{"compound": "B3PAsSb", "space_group": "Cm", "method": "PET-OMat-S (machine-learned potential)", "bulk modulus [GPa]": 123}
{"compound": "body-centered cubic molybdenum", "method": "SevenNet-l3i5 (machine-learned potential)", "bulk modulus [GPa]": 272, "experiment": "bulk modulus 267 GPa (isothermal, pressure derivative fixed from ultrasonics, diamond anvil cell XRD)"}
{"compound": "HgZnS2", "space_group": "P3m1", "method": "DFT-PBEsol", "bulk modulus [GPa]": 67}
{"compound": "Fe7Co", "space_group": "P-6m2", "method": "MEAM (force field)", "bulk modulus [GPa]": 181}
{"compound": "InBSb2", "space_group": "R3m", "method": "PET-OMat-S (machine-learned potential)", "bulk modulus [GPa]": 46}
{"compound": "AuNaTe4", "space_group": "P2/c", "method": "MACE-MPA-0 (machine-learned potential)", "remark": "doubtful: it relaxed to a cell whose proportions differ from the given one's by over 8%", "bulk modulus [GPa]": 21}
{"compound": "Cu2InGaO4", "space_group": "P-3m1", "method": "RPBE", "bulk modulus [GPa]": 116}
{"compound": "HfZrCu2Si4", "space_group": "P4mm", "method": "PET-OMat-S (machine-learned potential)", "bulk modulus [GPa]": 128}
{"compound": "Sn4S7Se", "space_group": "R3m", "method": "PET-OMat-S (machine-learned potential)", "bulk modulus [GPa]": 37}
{"compound": "NiCuAl", "space_group": "P3m1", "method": "EAM (force field)", "remark": "doubtful: it relaxed to a cell whose proportions differ from the given one's by over 8%", "bulk modulus [GPa]": 67}
{"compound": "pyrite-type TiO2", "space_group": "Pa-3", "method": "PET-MAD-S 1.6+D3(BJ) (machine-learned potential)", "bulk modulus [GPa]": 268, "experiment": "TiO2 (P42/mnm): bulk modulus 213 GPa (Hill average of measured elastic constants)"}
{"compound": "Ni3O2F4", "space_group": "Pmn21", "method": "PET-OMat-S (machine-learned potential)", "remark": "not the ground state", "bulk modulus [GPa]": 95}
{"compound": "silver nitrate (AgNO3)", "space_group": "R3m", "method": "DFT-PBEsol", "bulk modulus [GPa]": 43, "experiment": "AgNO3 (Pbca): bulk modulus 28.8 GPa"}
{"compound": "ZnPdO2", "space_group": "Pmna", "method": "SevenNet-0 (machine-learned potential)", "bulk modulus [GPa]": 132}
{"compound": "NbRuSb half-Heusler", "method": "r²SCAN+SOC", "bulk modulus [GPa]": 181}
{"compound": "Cd2AsI", "space_group": "R-3m", "method": "MACE-MPA-0 (machine-learned potential)", "bulk modulus [GPa]": 38}